Simulation summary

## GdAlO3 perovskite (space group Pnma, #62)
DFT-r2SCAN results
computed band gap: 4.8 eV
expt.: optical gap = 7.08 eV (host exciton energy)

## ThIrGe2 (space group Cmcm, #63)
DFT-r2SCAN results
net magnetic moment: 0.0 μB per atom

## (010)-oriented BaNi4Ge surface (space group Cmmm, #65), different surface termination, without spin polarization
DFT-r2SCAN results
surface energy: 1.1 J/m²

## IrInSn (space group F-43m), (111) surface
RPBE results
adsorption energy of C by RPBE: 3.59 eV
adsorption energy of CH3 by RPBE: 0.89 eV
adsorption energy of C less that of CH3 by RPBE: 2.70 eV

## MnNi4As2 (space group P-421m, #113)
DFT-r2SCAN results
volume: 13 Å³ per atom

## Rb26Si6O25 (space group P-3, #147)
DFT-r2SCAN results
density: 3.78 g/cm³
energy above competing phases: 29 meV/atom
cohesive energy: 4.14 eV/atom

## SiMe3(NCC(F)(F)F), 100 °C
B3LYP-D3(BJ) energies with OrbMol vibrations in transition-state theory and a hole-coating simulation results
log10 of the slower surface's coated share: -10.7

## MgAl4As4 (space group P-3m1, #164)
DFT-r2SCAN results
density: 3.60 g/cm³
energy above competing phases: 108 meV/atom
cohesive energy: 3.57 eV/atom

## HfSnO4 (space group P21212, #18)
DFT-r2SCAN results
density: 8.29 g/cm³
cohesive energy: 6.30 eV/atom

## KCuSc2S4 (space group R3m, #160), ion: Cu, by: vacancy
the learned potential PET-MAD (on structures that it relaxed and DFT didn't) results
migration barrier for Cu by vacancies, by a learned potential: 0.37 eV

## LaOs2B2 (space group Fddd, #70)
DFT-r2SCAN results
net magnetic moment: 0.0 μB per atom

## Ba3Al2Ge2 (space group Immm)
DFT-r2SCAN results
volume: 32 Å³ per atom

## BaIr2GeSi (space group I4mm)
DFT-r2SCAN results
density: 9.89 g/cm³
energy above competing phases: 22 meV/atom
cohesive energy: 5.77 eV/atom
states at Fermi level: 0.20 per eV per atom

## Si, doped with 10^20 cm⁻³ Ga, grown at 700 °C
r2SCAN results
log10 of the holes per cm³: 20.00
acceptor level: 0.0398 eV
supersaturation: 0.133 eV

## LaRhSi (space group P213, #198)
r2SCAN+rVV10 results
formation energy: -1.0 eV per atom

## (01-11)-oriented LaAl2Si2 surface (space group P-3m1, #164)
DFT-r2SCAN results
work function: 3.4 eV